CaIn₂PbBr₆ (R3) / HSE06 / ΔEf: -1.29 eV atom⁻¹
CsInSe₂ (I4̄m2) / DD-r2SCANH / computed lowest direct bandgap: 2.515 eV
V4NiZn (P4/mmm) / r2SCAN (remark: without LO-TO splitting) / top zone-centre optical mode: 315 cm⁻¹
CdSn₂Se₂Te (P3m1), under biaxial strain of -3% in the (0001) plane / PET-MAD-S 1.6 (machine-learned potential) / E_strain: 11.76 meV/atom / mean biaxial stress (tension positive): -2.293 GPa
CsNa2TaS4 (I-42m) / rSCAN / computed electronic band gap: 2.91 eV
HfRh₂Ga (Immm) / PET-MAD-S 1.6 (machine-learned potential) / volume per atom: 15.4 Å^3/atom
TlGeI₃ (R3̄), lattice fixed to that of TlSnI₃ / r2SCAN (remark: without LO-TO splitting) / top zone-centre optical mode: 170 cm⁻¹
calcium orthostannate (P2₁/m), at 4 GPa / MACE-MPA-0 (machine-learned potential) / volume per atom: 15.4 Å^3/atom; vs observed: Ca2SnO4 (Pbam) at ambient pressure: volume = 13.02 Å³/atom (diffraction)
Zr₂Co₂BiSb (P4̄m2), superlattice period 1 + 1 / WC / harmonic mean of the directional hole effective masses: 1.266 m_0
Si₆GeCSn₄ (C2), under biaxial strain of -1.2% in the (001) plane / r2SCAN / min. optical phonon freq. at Γ (imag. as negative): 70.48 cm⁻¹
HfSnSe₂Te₂ (P3̄m1), under uniaxial strain of -3.6% in the [0001] direction, other dimensions fixed / rVV10 / density of states N(E) averaged over approximately EF ± 0.2 eV: 0.206 states/eV per atom / E_strain: 5.259 meV/atom / uniaxial stress (+ tensile, − compressive): -1.656 GPa
Zr₄Cr (R3̄m) / PBEsol+DMFT / highest long-lived on-site d-electron moment in the paramagnetic (PM) phase: 0.773 Bohr magnetons / largest instantaneous d-electron local moment: 2.144 Bohr magnetons / quasiparticle mass renormalization: 1.242